SrS, (001) film, about 9 Å thick, with Ba for the outermost Sr | r2SCAN meta-GGA | electron affinity χ: 1.4 eV
SnSi3(100) surface [#51], 7.9 Å film, hydrogen-capped | revPBE | electron affinity χ: 3.6 eV
tetradymite-type Sb2SeTe2 [#166], sheet, 2 layers | r2SCAN+D3(BJ) | electron affinity χ: 4.3 eV
ullmannite-type PdSbS [P213], (001) surface, 12.5 Å film | r2SCAN meta-GGA | electron affinity χ: 4.9 eV
SnGeSe2 [#26], sheet, 1 layer | HSEsol (remark: doubtful) | electron affinity χ: 3.7 eV
FeTeS(100) surface [#31], 7.2 Å film | revTPSS (remark: doubtful) | electron affinity χ: 4.7 eV
chalcopyrite GaAgS2(110) surface [#122], 6.0 Å film | PBE0@PBE | electron affinity χ: 3.4 eV
Ge3Si(10-10) surface [#186], 13.7 Å film, hydrogen-capped | DFT-LDA | electron affinity χ: 3.8 eV
Al2CaSi2(11-20) surface [#164], 8.3 Å film | DFT (PBEsol) | electron affinity χ: 3.6 eV
monoclinic NaOH(010) surface [#11], 5.1 Å film | r2SCAN meta-GGA | electron affinity χ: 1.4 eV
wolframite-type ScTaO4 [P2/c], (001) surface, 7.6 Å film | HSE03 | electron affinity χ: 3.1 eV
α-GeSe [Pnma], sheet, 1 layer | PBE0@PBE | electron affinity χ: 2.9 eV [experimental value: GeSe (Pnma): electron affinity = 4.27 eV (ionisation energy less the band gap)]
LuLi2Cl5(100) surface [#87], 12.1 Å film | HSE06@PBE | electron affinity χ: 3.3 eV
SnSi5(010) surface [#44], 17.8 Å film, hydrogen-capped | DFT-LDA | electron affinity χ: 3.9 eV
GaAl3Te2SeS, sheet | PBE+D3 | electron affinity χ: 3.8 eV
beta-SiC(110) surface, 15.4 Å film, hydrogen-capped | PBEsol+D3 | electron affinity χ: 3.4 eV
TiHfO4(010) surface [#7], 10.0 Å film | vdW-DF-cx | electron affinity χ: 4.4 eV
ZnCdMgTe3(10-10) surface [#186], 3.9 Å film | DFT (PBEsol) | electron affinity χ: 3.4 eV
clausthalite (PbSe), (110) surface plane, 8.6 Å film | HSE06@PBE | electron affinity χ: 3.4 eV [experimental value: PbSe (Fm-3m): electron affinity = 4.2 eV]
Nb2O5 [#11], sheet, 2 layers | revTPSS | electron affinity χ: 6.5 eV [experimental value: Nb2O5 (phase not stated): electron affinity = 4.33 eV]
orthorhombic ZnGeN2(100) surface, 13.8 Å film | DFT (PBEsol) | electron affinity χ: 4.5 eV
Pb5SSe2Te2(010) surface [#160], 8.8 Å film | DFT (PBEsol) | electron affinity χ: 3.8 eV
Cd2PCl [P3m1], (11-20) surface, 8.6 Å film | DFT (PBE) | electron affinity χ: 4.3 eV
vacancy-ordered double perovskite PtCs2Br6(110) surface [#225], 11.3 Å film | HSE06@PBE | electron affinity χ: 4.7 eV
SnPb2S2Se(11-20) surface [#156], 6.4 Å film | r2SCAN meta-GGA | electron affinity χ: 3.8 eV
SnCdO3(001) surface [#12], 7.0 Å film | DFT (PBEsol) | electron affinity χ: 6.3 eV
SiGe(010) surface [#44], 17.8 Å film, hydrogen-capped | DFT (PBE) | electron affinity χ: 3.6 eV
beta-Lu2Si2O7(110) surface, 15.8 Å film | DFT (PBE) | electron affinity χ: 2.4 eV
CaSrO2(11-20) surface [#187], 8.5 Å film | PBE+D3(BJ) | electron affinity χ: 1.4 eV
CdHgSTe(11-20) surface [#156], 6.6 Å film | HSE06 hybrid DFT | electron affinity χ: 3.9 eV
rutile (TiO2), (001) surface plane, 7.4 Å film | PW91 | electron affinity χ: 4.1 eV [experimental value: TiO2 (rutile, P42/mnm): electron affinity = 4 eV]
GaInS2 [#160], sheet, 2 layers | HSE06@PBE (remark: doubtful) | electron affinity χ: 4.6 eV